Calculations on CdCu6Cl8 in Fm-3m with PBE yield a formation energy of -0.39 eV/atom.
With r2SCAN, we obtain for ScLuSi2O7 in C2/c a formation energy of -3.49 eV/atom.
Calculations on In2Gd3As4 in Pnnm with PBE+U yield a formation energy of -0.85 eV/atom.
With LDA, we obtain for SnCuO2 in Cm a formation energy of -0.88 eV/atom.
With PBE, we obtain for Sn11Si in Cm a formation energy of 0.04 eV/atom.
With PET-OMat-S (machine-learned potential), we obtain for CrMo3N4 in P2/m a formation energy of -0.49 eV/atom.
With PBE, we obtain for Ba2SrHf3O9 in P-3m1 a formation energy of -3.38 eV/atom.
With MACE-MPA-0 (machine-learned potential), we obtain for hexagonal chromium disilicide a formation energy of -0.32 eV/atom. Measurements on it find a formation enthalpy of -23 kcal/mol, or -0.332 eV/atom (298 K).
Calculations on Ga4P3As in Cm with PBE yield a formation energy of -0.39 eV/atom.
Calculations on a free-standing 2D crystal of SnSiS2Se2 with r2SCAN yield a formation energy of -0.40 eV/atom.
Calculations on SrSi2 in P-3m1 with PBEsol yield a formation energy of -0.41 eV/atom. Measurements on SrSi2 (I41/amd) find a formation enthalpy of -120.9 kJ/mol (298 K, Knudsen effusion mass spectrometry and weight loss).
Calculations on PdPt3Ni4Si8 in Pm with PET-OMat-S (machine-learned potential) yield a formation energy of -0.54 eV/atom.
With LDA, we obtain for MgPbO2I2 in Pmm2 (remark: doubtful: it includes the strain energy of another functional's geometry) a formation energy of -1.41 eV/atom.
Calculations on AlPSe4 in I222 with rev-vdW-DF2 yield a formation energy of -0.34 eV/atom.
With LDA, we obtain for B1 zinc monoxide a formation energy of -1.61 eV/atom. Experiment gives ZnO (zincite, P63mc) a formation enthalpy of -348 kJ/mol (298 K).
Calculations on PbRb2O3 in Cmcm with r2SCAN yield a formation energy of -1.35 eV/atom.
With PBE+D3(BJ), we obtain for InBi3Te3 in R3m a formation energy of -0.09 eV/atom.
With SevenNet-0 (machine-learned potential), we obtain for CuZnO2 in F-43m a formation energy of -0.93 eV/atom.
With PBE, we obtain for Ga3P2As in Cc a formation energy of -0.39 eV/atom.
With PET-OMAD-S (machine-learned potential), we obtain for Nb4AsP3 in Fdd2 a formation energy of -1.00 eV/atom.
Calculations on PbAg2AsI in P3m1 with SCAN yield a formation energy of -0.15 eV/atom.
Calculations on SnSi3O8 in Immm with SevenNet-l3i5 (machine-learned potential) yield a formation energy of -2.24 eV/atom.
With SCAN, we obtain for SiZrSnS6 in P3m1 (remark: doubtful: it includes the strain energy of another functional's geometry) a formation energy of -0.48 eV/atom.
Calculations on TiSi3C4 in P3m1 with r2SCAN+rVV10 (remark: doubtful: it includes the strain energy of another functional's geometry) yield a formation energy of -0.31 eV/atom.
With r2SCAN, we obtain for Ca2FeNbO6 in P4/mmm (remark: doubtful: it includes the strain energy of another functional's geometry) a formation energy of -2.79 eV/atom.
With PBEsol, we obtain for Ta2AsP in P-6m2 (P-6m2 order with 62% unlike pairs) (remark: doubtful: it includes the strain energy of another functional's geometry) a formation energy of -0.77 eV/atom.
Calculations on B3NP2 in Imm2 with PBE (remark: doubtful: it includes the strain energy of another functional's geometry) yield a formation energy of -0.36 eV/atom.
Calculations on Pb2Pd in I4/mcm with PBEsol yield a formation energy of -0.22 eV/atom.
With PBE, we obtain for In2Ti4NO in P-3m1 (remark: doubtful: it includes the strain energy of another functional's geometry) a formation energy of -1.18 eV/atom.
Calculations on Zr5Hf3Si8 in Pm with PBE yield a formation energy of -0.90 eV/atom.
Calculations on Sc2YN3 in Cmcm with PET-OMat-S (machine-learned potential) yield a formation energy of -1.78 eV/atom.
With rev-vdW-DF2, we obtain for Ge3Si2C3 in P3m1 (remark: doubtful: it includes the strain energy of another functional's geometry) a formation energy of 0.43 eV/atom.